Crystal & Symmetry & Functional & Result & experimental value \\
\hline
B2 TiRu & Pm-3m & OFR2 & lattice constant a 3.054 Å & a = 3.06 Å (CsCl type) \\
hexagonal Hg3AsS4Br & P6_3mc & r²SCAN-L & lattice constant a 7.548 Å; lattice constant c 9.576 Å & a = 7.43, c = 9.364 Å (hexagonal) \\
BaNiF4 & Cmc21 & GGA-PBEsol & lattice constant a 4.126 Å; lattice constant b 14.399 Å; lattice constant c 5.746 Å & a = 4.159, b = 14.492, c = 5.808 Å (296 K, diffraction, on the paper's own axes) \\
marcasite-type RuAs2 & Pnnm & MS2 & lattice constant a 5.410 Å; lattice constant b 6.179 Å; lattice constant c 2.956 Å & a = 5.41, b = 6.17 Å (on the paper's own axes) \\
cuprostibite (dicopper antimonide) & - & GGA-PBE & lattice constant a 4.031 Å; lattice constant c 6.161 Å & a = 4, c = 6.103 Å (C38 type, tetragonal, X-ray diffraction) \\
AsI3 & R-3 & r²SCAN+D3 & lattice constant a 7.205 Å; lattice constant c 20.769 Å & a = 7.19, c = 21.36 Å (trigonal, D0_5 type) \\
cubic calcium titanate & Pm-3m & GGA-PBE & lattice constant a 3.882 Å & a = 3.81 Å (perovskite (E2_1), indexed as cubic perovskite type) \\
orthorhombic TmAu3 & Pmmn & r²SCAN+D4 & lattice constant a 4.949 Å; lattice constant b 6.037 Å; lattice constant c 5.072 Å & a = 5.068, b = 6.03, c = 4.93 Å (diffraction, on the paper's own axes) \\
CrCl2 & Pnnm & GGA-PBEsol & lattice constant a 5.943 Å; lattice constant b 6.468 Å; lattice constant c 3.361 Å & a = 6.624, b = 5.974, c = 3.488 Å (X-ray powder diffraction, on the paper's own axes) \\
δ-NbNi3 & - & revPBE+D3 & lattice constant a 4.182 Å; lattice constant b 5.035 Å; lattice constant c 4.481 Å & a = 4.26, b = 5.116, c = 4.565 Å (diffraction, on the paper's own axes) \\
NdFeO3 & Pnma & GGA-PBE & lattice constant a 5.699 Å; lattice constant c 5.459 Å & a = 5.579 Å (polycrystal, 295 K, powder XRD, on the paper's own axes) \\
defect chalcopyrite zinc gallium selenide & - & r²SCAN+D3 & lattice constant a 5.527 Å; lattice constant c 10.860 Å & a = 5.496, c = 10.99 Å (defect chalcopyrite, 298 K, structure assignment uncertain) \\